Formula & Symmetry & System & Theory & Remark & Result & experimental value \\
\hline
SnSSe & P63mc & - & DFT (LDA) & - & cell volume per atom 23.2 Å³/atom & - \\
Ga2Te3 & I41md & - & DFT (LDA) & - & electron effective mass 0.33 m_e & Ga2Te3 (α, cubic, F-43m): electron mass 0.39 m_e \\
monoclinic Nb$_3$W$_6$Mo$_2$ & C2/m & - & PET-OMat-S (machine-learned potential) & - & formation energy -0.05 eV/atom & - \\
rhombohedral Pd$_4$Ni & R$\bar{3}$m & alternating spin-up and spin-down (11$\bar{2}$0) planes & BEEF-vdW & - & cell volume per atom 15.0 Å³/atom & - \\
rhombohedral ordered PbS$_{0.25}$Te$_{0.75}$ & R$\bar{3}$m & -3% biaxial strain parallel to (0001) & DFT-PBEsol & - & total energy per atom referenced to zero strain 12.25 meV/atom; half-trace of the in-plane stress tensor (compression negative) -2.128 GPa & - \\
monoclinic In$_2$GaP$_2$As & Cm & - & MS0 & doubtful: it includes the strain energy of another functional's geometry & formation energy -0.28 eV/atom & - \\
monoclinic H$_2$CdF$_4$ & C2/m & - & r²SCAN-L & - & hole effective mass m$_h$* harmonically averaged over directions 2.912 m_e & - \\
rhombohedral Cr$_5$Al$_2$CN$_2$ & R$\bar{3}$m & FM state & DFT (LDA) & - & total magnetic moment per atom 0.40 μB/atom & - \\
trigonal Ge$_6$SSe$_3$Te$_2$ & P3m1 & - & DFT-HSE06 & - & calculated bandgap 0.70 eV & - \\
TiIr2Ga & I4/mmm & -3% uniaxial strain along [001] & MS1 & - & electronic density of states near the Fermi level (within about 0.2 eV) 0.239 states/eV per atom; average v$_F$ 7.042 10⁵ m/s & - \\
orthorhombic Ti$_4$N & Cmce & in the Zr$_4$N lattice & DFT-r2SCAN & - & electronic density of states near the Fermi level (within about 0.2 eV) 0.773 states/eV per atom & - \\
Sc6In2N & Fm-3m & -1.5% biaxial strain in the (111) plane & DFT-PBEsol & - & cell volume per atom 19.1 Å³/atom & - \\
post-perovskite MgGeO3 & Cmcm & at 8 GPa & DFT-r2SCAN & - & cell volume per atom 8.8 Å³/atom & MgGeO3 (C2/c) at ambient pressure: volume 10.88 Å³/atom (293 K, diffraction) \\
tetragonal Ti$_2$Fe$_3$Al & P4/mmm & +2% [001] uniaxial strain & EAM (force field) & - & cell volume per atom 14.0 Å³/atom & - \\
orthorhombic BeMg$_3$Se$_2$Te$_2$ & Pmm2 & - & SevenNet-l3i5 (machine-learned potential) & - & isotropic shear modulus μ (Hill approximation) 17.54 GPa; Young's modulus (Voigt–Reuss–Hill average) 45.92 GPa; isotropic Poisson ratio (VRH) 0.309; longitudinal sound velocity v$_l$ (polycrystalline) 4.143 km s⁻¹; transverse wave speed c$_T$ in a polycrystalline solid 2.177 km s⁻¹; Debye temperature from elastic wave velocities 239.3 K & - \\
hexagonal CsTaBr$_3$ & P6$_3$/mmc & - & DFT-PBEsol & without LO-TO splitting & maximum zone-center phonon frequency (no LO-TO splitting) 193 1/cm & - \\
tetragonal ordered Hf$_{0.75}$Zr$_{0.25}$O$_2$ & P$\bar{4}$m2 & -3% biaxial strain parallel to (001) & DFT-PBEsol & - & electron effective mass 0.99 m_e & - \\
trigonal CaRhO$_6$Br & P312 & - & DFT-PBEsol & doubtful & average ε$_∞$ 14.44; long-wavelength refractive index n$_∞$ averaged over polarisation directions 3.800 & - \\
Sc5Co4Sn & P4/mmm & - & DFT (LDA) & - & cell volume per atom 15.4 Å³/atom & - \\
monoclinic MgGaF$_5$ & C2/c & -2.4% biaxial strain parallel to (100) & MACE-MPA-0 (machine-learned potential) & - & cell volume per atom 11.9 Å³/atom & - \\
hexagonal Ti$_4$AuAsC$_2$ & P$\bar{6}$m2 & - & MS1 & - & cell volume per atom 13.5 Å³/atom & - \\
trigonal Hg$_2$CdTe$_3$ & P$\bar{3}$m1 & - & WC & - & electronic density of states near the Fermi level (within about 0.2 eV) 0.528 states/eV per atom & - \\
CaBi2ZrO6 & R3 & - & DFT-HSE06 & - & calculated minimum direct band gap 4.388 eV; median optical excitation energy 7.425 eV & - \\
orthorhombic MnFe$_8$Pt$_2$Pd & Amm2 & applied [001]–[010] shear of +4.5% & DFT-HSE06 & not the ground state & total magnetic moment per atom 2.49 μB/atom & - \\
tetragonal PdAuIn$_4$ & P4/mmm & - & HSE12s+SOC & - & electronic density of states near the Fermi level (within about 0.2 eV) 0.290 states/eV per atom & - \\
cubic NaCaHfNbO$_6$ & F$\bar{4}$3m & - & SevenNet-0 (machine-learned potential) & - & formation energy -2.87 eV/atom & - \\
monoclinic CoPd$_4$Ni$_8$ & C2/m & - & EAM (force field) & without LO-TO splitting & maximum zone-center phonon frequency (no LO-TO splitting) 268 1/cm & - \\
orthorhombic TaWCo$_6$ & Pmm2 & +2% biaxial strain parallel to (001) & DFT-PBEsol & - & d$_{max}$ from W to its first coordination shell 2.595 Å; ε$_⊥$ (normal to the (001) plane) -1.597 % & - \\
orthorhombic Ti$_4$CN$_3$ & Cmmm & - & RPA@r²SCAN & - & formation energy -1.58 eV/atom & - \\
tetragonal Mn$_2$Fe$_5$Pt & P4mm & - & PET-OMat-S (machine-learned potential) & - & c$_{44}$ 102.7 GPa; isotropic Poisson ratio (VRH) 0.267; longitudinal sound velocity v$_l$ (polycrystalline) 4.522 km s⁻¹; transverse wave speed c$_T$ in a polycrystalline solid 2.549 km s⁻¹; Debye temperature from elastic wave velocities 366.9 K & - \\
BaFePtP2 & F222 & -4.5% uniaxial strain along [110], other dimensions held & DFT-HSE06 & - & calculated bandgap 0.00 eV & - \\
Li3MgGa4 & P-4m2 & - & PET-OMAD-S (machine-learned potential) & - & cell volume per atom 16.2 Å³/atom & - \\